DFT results

compound & space group & system & functional & remark & result & experiment \\
\hline
MgZrPdGa & F-43m & - & DFT (PBEsol) & - & formation energy from the elements -0.58 eV per atom & - \\
RbLi2P & R-3m & - & r2SCAN meta-GGA & - & m$_e$* 0.27 m_e & - \\
Cd$_3$Mg$_2$SeTe$_4$ & I$\bar{4}$m2 & at 2 GPa & r²SCAN+D3(BJ)-ATM+SOC & - & cell volume per atom 31.2 Å³/atom & - \\
BeCuP & R-3m & - & r2SCAN meta-GGA & doubtful & m$_e$* 0.40 m_e & - \\
Pd & Fm-3m & +1.5% biaxial strain in the (111) plane & r2SCAN meta-GGA & - & lattice constant a 3.928 angstrom; crystallographic density D$_x$ 11.67 g/cm3; mean nearest-neighbour distance 2.749 angstrom; shortest Pd–X distance (X in the first shell) 2.749 angstrom; longest Pd–neighbour distance in the first coordination sphere 2.805 angstrom; lattice strain Δd/d$_0$ of the (111) planes -1.561 % & unstrained Pd (Fm-3m): a = 3.875 Å (corrected for zero-point effects), density 12.02 g/cm³ (at STP) \\
Sn$_2$GePb$_5$ & Cmm2 & +3% biaxial strain in the (001) plane, other dimensions held & PET-OMAD-S (machine-learned potential) & - & total energy per atom referenced to zero strain 14.19 meV/atom; mean in-plane stress σ$_∥$ (positive = tensile) 1.885 GPa & - \\
AuInTe$_2$ (gold indium telluride) & P1 & +1.6% biaxial strain in the (001) plane & r2SCAN meta-GGA & - & lowest zone-center optical phonon frequency (negative if imaginary) 21.17 1/cm & - \\
ordered Mg$_{0.5}$Zn$_{0.5}$O & P4/nmm & - & PBEsol+U & - & cell volume per atom 9.6 Å³/atom & - \\
CsLiZnSe$_2$ (cesium lithium zinc selenide) & I$\bar{4}$m2 & - & PET-OMAD-S (machine-learned potential) & without LO-TO splitting & maximum zone-center phonon frequency (no LO-TO splitting) 371 1/cm & - \\
ScAsO$_3$ & R3m & - & r2SCAN meta-GGA & - & direction-averaged optical dielectric constant 3.747; directionally averaged long-wavelength refractive index 1.936; birefringence Δn (n$_e$ − n$_o$) -0.127 & - \\
EuAg2Si2 & I4/mmm & - & PBEsol+U & - & near-Fermi-level density of states (DOS, window half-width ≈ 0.2 eV) 0.296 states/eV per atom; electron spin polarization in an energy window around E$_F$ 6.61 %; largest atomic spin magnetic moment 6.691 μB & - \\
aluminium diboride (AlB$_2$) & P6/mmm & +1% uniaxial strain along [0001] & HSE06 hybrid DFT & - & lowest zone-center optical phonon frequency (negative if imaginary) 290.6 1/cm & - \\
fergusonite yttrium orthotantalate & C2/c & +1% uniaxial strain along [100] & r2SCAN meta-GGA & - & lowest zone-center optical phonon frequency (negative if imaginary) 109.6 1/cm & - \\
intermetallic MgGa$_2$Al$_2$ & I4/mmm & - & MACE-MPA-0 (machine-learned potential) & - & B$_0$ 61 GPa & - \\
Ga2Al3P4As & Imm2 & -2.4% biaxial strain in the (010) plane & HISS & - & calculated smallest valence-to-conduction band gap at the same k-point 2.244 eV & - \\
zinc-blende CdSe & F-43m & - & B3PW91 & without LO-TO splitting & maximum zone-center phonon frequency (no LO-TO splitting) 162 1/cm & zone-centre TO phonon 169 cm⁻¹ (zincblende, 300 K) \\
NbPt2 & I4/mmm & - & r2SCAN meta-GGA & - & elastic modulus C$_{13}$ 174.4 GPa; elastic modulus C$_{33}$ 464.2 GPa; elastic modulus C$_{44}$ 89.48 GPa; Poisson's ratio (Voigt–Reuss–Hill average) 0.363 & - \\
copper zinc tin sulphide (Cu$_2$ZnSnS$_4$) & I$\bar{4}$2m & +1.5% uniaxial strain along [100] & r2SCAN meta-GGA & without LO-TO splitting & maximum zone-center phonon frequency (no LO-TO splitting) 347 1/cm & unstrained Cu2ZnSnS4 (I-4): highest zone-centre phonon 352 cm⁻¹ (single crystal, polarised Raman scattering) \\
scandium orthotantalate (ScTaO$_4$) & C2/m & - & DFT (PBEsol) & - & lowest zone-center optical phonon frequency (negative if imaginary) 69.52 1/cm; direction-averaged optical dielectric constant 4.399; directionally averaged long-wavelength refractive index 2.097 & - \\
TiVMo2O6 & R3 & +2.4% biaxial strain in the (0001) plane & vdW-DF-C09 & doubtful & net spin moment 0.11 μB/atom & - \\
BaSc$_2$S$_2$Se$_2$ & Cccm & - & r2SCAN meta-GGA & - & crystallographic density D$_x$ 3.503 g/cm3; mean nearest-neighbour distance 2.610 angstrom; lattice constant a 6.808 angstrom; b lattice parameter 11.27 angstrom; c 11.11 angstrom; average Sc-site bond length (4 nearest neighbors) 2.520 angstrom & - \\
TaGa2Al & I-4m2 & - & HSE03+SOC & - & calculated band gap 0.00 eV & - \\
cubic perovskite calcium zirconium trioxide & - & - & DFT (PBEsol) & - & calculated band gap 3.28 eV & - \\
intermetallic Ag$_2$In & Cmcm & - & HSE06 hybrid DFT & - & near-Fermi-level density of states (DOS, window half-width ≈ 0.2 eV) 0.243 states/eV per atom & - \\
Ta4FeCo & I422 & - & EAM (force field) & - & cell volume per atom 15.7 Å³/atom & - \\
K2CaCdBi2 & P-4m2 & - & r2SCAN meta-GGA & without LO-TO splitting & maximum zone-center phonon frequency (no LO-TO splitting) 193 1/cm & - \\
intermetallic HfMoNi$_6$ & P$\bar{6}$m2 & - & DFT (PBEsol) & - & cell volume per atom 11.9 Å³/atom & - \\
Mg$_2$Hg$_2$S$_3$Se & P3m1 & on the lattice of Mg2Cd2S3Se & PET-OMat-S (machine-learned potential) & without LO-TO splitting & maximum zone-center phonon frequency (no LO-TO splitting) 345 1/cm & - \\
BeCd$_3$Se$_2$Te$_2$ & Pmm2 & - & PET-OMat-S+D3(BJ) (machine-learned potential) & - & formation energy from the elements -0.41 eV per atom & - \\
baddeleyite-type hafnium dioxide & - & +1.5% shear strain between [100] and [010] & DFT (PBEsol) & - & total energy per atom referenced to zero strain 1.128 meV/atom; tangential stress 2.107 GPa & - \\
Sb$_3$GaP$_4$ & P3m1 & - & DFT (PBEsol) & - & cell volume per atom 29.0 Å³/atom & - \\
Ba2OS & R-3m & - & HSEsol & - & cell volume per atom 25.6 Å³/atom & - \\